Simulation summary

With rev-vdW-DF2, we obtain for 1T-HfTe₂ (at 1.5 GPa) a theoretical energy band gap of 0.00 eV.
With sX-LDA, we obtain for hexagonal CdTe (+1% uniaxial strain along [0001]) a theoretical energy band gap of 1.31 eV. As measured, CdTe (P63mc) has a band gap of 1.47 eV (film, UV-Vis absorption).
With HSE06, we obtain for ThTeF₂ (No. 59) a theoretical energy band gap of 2.07 eV.
Calculations on FeAl (Imma) (+1% biaxial strain in the (001) plane) with r2SCAN+rVV10 yield a theoretical energy band gap of 0.00 eV. When unstrained FeAl (Pm-3m) is measured, the band gap is 0 eV (metallic, no gap).
Calculations on N2SeS2O2 (C2/c) (at 1.5 GPa) with DD-RSH-CAM yield a theoretical energy band gap of 2.99 eV.
With HSE06, we obtain for Ca₂SnTe₃ (No. 71) a theoretical energy band gap of 1.47 eV.
Calculations on CaTlSeCl (R3m) with rVV10 yield a theoretical energy band gap of 2.28 eV.
With TPSS, we obtain for PtGe₂ (No. 58) a theoretical energy band gap of 0.00 eV. Experiment gives PtGe2 (Pnnm) a band gap of 0 eV (metallic, no gap).
Calculations on Cd₃Hg₂SeTe₄ (No. 119) with PBEsol+U yield a theoretical energy band gap of 0.00 eV.
Calculations on CoPdNi4 (Cmmm) (+0.75% biaxial strain in the (001) plane) with HISS (remark: doubtful: it relaxed to a cell whose proportions differ from the given one's by over 8%) yield a theoretical energy band gap of 0.00 eV.
Calculations on Zr5In3 (Cmmm) (on the lattice of Ti5In3) with r²SCAN yield a theoretical energy band gap of 0.00 eV.
With HSEsol, we obtain for HfTaN (No. 129) a theoretical energy band gap of 0.00 eV.
With r²SCAN, we obtain for PtGe (No. 12) (at 2 GPa) a theoretical energy band gap of 0.00 eV. As measured, PtGe (B31, Pnma) at ambient pressure has a band gap of 0 eV (a metal, no gap).
With HSE06, we obtain for TaV₂ Laves phase (No. 227) (-2% uniaxial strain along [110]) a theoretical energy band gap of 0.00 eV. Experiment gives unstrained TaV2 (C-15, Fd-3m) a band gap of 0 eV (a metal, no gap).
With r2SCAN+D4, we obtain for Rb₂LaAgI₆ (No. 164) a theoretical energy band gap of 2.80 eV.
With r²SCAN, we obtain for Be₃CdTe₄ (No. 8) a theoretical energy band gap of 2.12 eV.
Calculations on ZnAs (Pbca) (-2.4% uniaxial strain along [010]) with HSE06 yield a theoretical energy band gap of 0.94 eV. In experiments on unstrained ZnAs (Pbca), the band gap is 0.9 eV (diffuse reflectance).
With HSE03, we obtain for ScTiNi₄ (No. 216) a theoretical energy band gap of 0.00 eV.
Calculations on BeZnTe₂ (No. 31) with GW (G₀W₀@r2SCAN) yield a theoretical energy band gap of 2.85 eV.
With DD-RSH-CAM, we obtain for ScAl3Ga2N6 (P3m1) a theoretical energy band gap of 4.95 eV.
Calculations on CdLa₂VO₆ (No. 148) with MS-PBEl yield a theoretical energy band gap of 0.79 eV.
Calculations on SrMg₂N₂ (No. 164) (-1% biaxial strain in the (0001) plane) with HSE06 yield a theoretical energy band gap of 2.92 eV.
With LDA, we obtain for IrSnTe₄ (No. 12) (+4.5% uniaxial strain along [001]) a theoretical energy band gap of 0.00 eV.
With HSE06, we obtain for Rb₂PtO₂ (No. 71) a theoretical energy band gap of 3.16 eV.
With SCAN+rVV10, we obtain for Li₃SbS₄ (No. 215) a theoretical energy band gap of 1.46 eV.
With PBEsol, we obtain for Ga₄Al₂N₄SbP (No. 8) (+3% biaxial strain in the (100) plane, other dimensions held) a theoretical energy band gap of 0.00 eV.
With HSE06, we obtain for LaPtCu₄ (No. 187) (on the lattice of SrPtCu4) a theoretical energy band gap of 0.00 eV.
With RS-DDH, we obtain for CsKRb₂Mg₄As₄ (No. 107) a theoretical energy band gap of 2.02 eV.
Calculations on Cs₅H₃F₂ (No. 12) (+2.4% biaxial strain in the (001) plane, other dimensions held) with PBE0-1/3 yield a theoretical energy band gap of 5.17 eV.
Calculations on Na₂GeN₂ (No. 139) (-1.5% biaxial strain in the (100) plane) with PBEsol+SOC yield a theoretical energy band gap of 0.44 eV.
With HSE06, we obtain for BaNiRhP2 (I-4m2) a theoretical energy band gap of 0.00 eV.
With BEEF-vdW, we obtain for α-CF₄ (No. 15) a theoretical energy band gap of 9.09 eV.